Formula & Space group & Case & Theory & Remark & Maximum zone-center phonon frequency (no LO-TO splitting) [cm⁻¹] & experimental value \\
\hline
Ag2ZnSnS3Te & Cm, No. 8 & - & r²SCAN & without LO-TO splitting & 328 & - \\
intermetallic HfTi2Os3Al6 & Imm2, No. 44 & - & PET-OMat-S (machine-learned potential) & without LO-TO splitting & 392 & - \\
Hg4BeS4Te & Imm2, No. 44 & - & PET-MAD-S 1.6 (machine-learned potential) & without LO-TO splitting & 478 & - \\
YTeF & P63mc, No. 186 & fixed YSeF cell & r²SCAN & without LO-TO splitting & 323 & - \\
intermetallic BaAuZn2 & R-3m, No. 166 & - & r²SCAN & without LO-TO splitting & 160 & - \\
Ta2Se3 & P21/m & -3% biaxial strain in the (010) plane & PET-OMat-S (machine-learned potential) & without LO-TO splitting & 279 & - \\
cadmium zinc selenide CdZn2Se3 & P3m1, No. 156 & under 4.5 GPa & GGA-PBEsol & without LO-TO splitting & 249 & - \\
ordered Sn0.125Ge0.875 & I-42m, No. 121 & - & LDA & without LO-TO splitting & 285 & Sn0.125Ge0.875 (alloy, diamond cubic, biaxially strained, Fd-3m): highest zone-centre phonon = 291.1 cm⁻¹ (film, 300 K, Raman spectroscopy) \\
ordered Nb0.5Ta0.5SiC2 & P3m1, No. 156 & - & r²SCAN & without LO-TO splitting & 723 & - \\
Hg2Cd4SeTe5 & P3m1 & - & PET-MAD-S 1.6 (machine-learned potential) & without LO-TO splitting & 165 & - \\
K5H4Cl & Immm, No. 71 & - & GGA-PBEsol & without LO-TO splitting & 715 & - \\
intermetallic Y3RhZn2 & P4/mmm, No. 123 & - & HSE & without LO-TO splitting & 178 & - \\
HfAuGa & F-43m & - & GGA-PBEsol & without LO-TO splitting & 175 & - \\
calcium oxide CaO & - & +0.8% (111) biaxial strain & GGA-PBEsol & without LO-TO splitting & 265 & unstrained CaO (Fm-3m): highest zone-centre phonon = 295 cm⁻¹ (infrared dielectric response) \\
GaGe2Sb & I-42d, No. 122 & under 6 GPa & MACE-MPA-0 (machine-learned potential) & without LO-TO splitting & 293 & - \\
In3Ga2P3Sb2 & R3m & +1% uniaxial strain along [1-100] & r²SCAN & without LO-TO splitting & 353 & - \\
NbAsP & C2/m, No. 12 & - & N12 & without LO-TO splitting & 399 & - \\
L10 TiAl & - & - & EAM (force field) & without LO-TO splitting & 288 & - \\
In3AlP4 & I-42m & -0.8% biaxial strain in the (100) plane & GGA-PBEsol & without LO-TO splitting & 418 & - \\
ordered Ba1.5Sr0.5Ag2S3 & Cm, No. 8 & fixed Ba3SrAg4Se6 cell & PET-OMAD-S (machine-learned potential) & without LO-TO splitting & 232 & - \\
ruthenium rhodium lead oxide RuRhPbO6 & P312, No. 149 & under 8 GPa & GGA-PBEsol & doubtful; without LO-TO splitting & 629 & - \\
In4NSbPAs & Cm, No. 8 & ε_[010] = -0.75%, uniaxial & PET-OMat-S+D3(BJ) (machine-learned potential) & without LO-TO splitting & 477 & - \\
orthorhombic BaSi2 & - & [001] axis strained by +1.5%, remaining dimensions unchanged & r²SCAN & without LO-TO splitting & 503 & BaSi2 (orthorhombic, Pnma): highest zone-centre phonon = 486 cm⁻¹ (film, Raman microscopy) \\
chalcopyrite ZnGeSb2 & I-42d & +3% biaxial strain in the (001) plane & LDA & without LO-TO splitting & 222 & - \\
Y3Pd2Cu & P4/mmm & - & PET-OMat-S (machine-learned potential) & without LO-TO splitting & 161 & - \\
Mg3AlGaSe6 & R3m & -1.5% uniaxial strain along [1-100] & r2SCAN+D3(BJ) & without LO-TO splitting & 374 & - \\
lithium scandium tin oxide LiScSn2O6 & R3, No. 146 & - & HSE & without LO-TO splitting & 717 & - \\
SbAlF6 & R-3, No. 148 & - & vdW-DF2 & without LO-TO splitting & 530 & - \\
lanthanum silver telluride LaAgTe & P4/nmm, No. 129 & ε_[100] = +0.75%, uniaxial & GGA-PBEsol & without LO-TO splitting & 147 & - \\
intermetallic TiCo5 & Cmmm, No. 65 & - & GGA-PBEsol & without LO-TO splitting & 290 & - \\
ordered Al2Se1.5S1.5 & Cm, No. 8 & ε_[001] = +0.5%, uniaxial & r2SCAN+D3(BJ) & without LO-TO splitting & 513 & - \\
calcium rhodium lithium nitride Ca2RhLiN & P4/mmm, No. 123 & - & GGA-PBEsol & without LO-TO splitting & 729 & - \\